Simulation summary

## ZnGeN2 (space group P-4m2)
HSEsol results
atomic volume: 11.0 Å³/atom
experiment: ZnGeN2 (Pna21): volume 11.40 Å³/atom (diffraction)

## SrCaV4O8 (space group C2)
r²SCAN+U results
atomic volume: 10.9 Å³/atom

## K3LiCuSiAs3 (space group P21/m)
r²SCAN+rVV10 results
atomic volume: 25.1 Å³/atom

## CdSiO3 (space group I41/a)
DFT-r2SCAN results
atomic volume: 10.8 Å³/atom
experiment: CdSiO3 (P21/c): volume 12.62 Å³/atom (293 K, diffraction)

## ZrCr2 (space group I41/amd)
DFT-r2SCAN results
atomic volume: 16.8 Å³/atom
experiment: ZrCr2 (Fd-3m): volume 15.65 Å³/atom (diffraction)

## Be3Ge (space group P-3), NM calculation
DFT-r2SCAN results
atomic volume: 11.6 Å³/atom

## Tl2PbO2 (space group R-3m)
DFT-r2SCAN results
atomic volume: 21.6 Å³/atom

## CuFeSe2 (space group P-4m2)
HSEsol results
atomic volume: 20.9 Å³/atom
experiment: CuFeSe2 (P-42c): volume 21.12 Å³/atom (diffraction)

## Ag3Ir7S12 (space group P-31m), NM calculation
DFT-HSE06 results
atomic volume: 19.0 Å³/atom

## Sr2LaAlGe2O9 (space group C2/c)
DFT-r2SCAN results
atomic volume: 15.7 Å³/atom

## In3SbTe3 (space group Cm)
r²SCAN+rVV10 results
atomic volume: 36.0 Å³/atom

## Ga8Bi3Sb5 (space group P1)
r²SCAN+rVV10 results
atomic volume: 29.6 Å³/atom

## InRhO3 perovskite
revTPSS results
atomic volume: 11.1 Å³/atom

## CsZnScS3 (space group Cmcm)
DFT-PBEsol results
atomic volume: 24.1 Å³/atom

## La3Ag (space group P4/mmm)
DFT-r2SCAN results
atomic volume: 32.2 Å³/atom

## Ra8Hg4Sn3Bi (space group Pm-3m)
DFT-PBEsol results
atomic volume: 38.6 Å³/atom

## Cu5AgBe4 (space group P4mm)
DFT-r2SCAN results
atomic volume: 10.6 Å³/atom

## CuB3SeS3 (space group C2/m)
DFT-r2SCAN results
atomic volume: 15.0 Å³/atom

## Sc3O4 (space group I-43m)
DFT-r2SCAN results
atomic volume: 12.5 Å³/atom

## BaPbV2O7 (space group P21/c)
r²SCAN+rVV10 results
atomic volume: 15.5 Å³/atom

## LaVO4 (space group P21/c)
DFT-r2SCAN results
atomic volume: 13.9 Å³/atom
experiment: volume 13.90 Å³/atom (293 K, diffraction)

## KBaTiNbO6 (space group Pm)
DFT-r2SCAN results
atomic volume: 13.0 Å³/atom

## KIn3Se3 (space group Pnnm)
r²SCAN+rVV10 results
atomic volume: 28.0 Å³/atom

## MgAl2SiP4 (space group Pmn21)
DFT-HSE06 results
atomic volume: 20.7 Å³/atom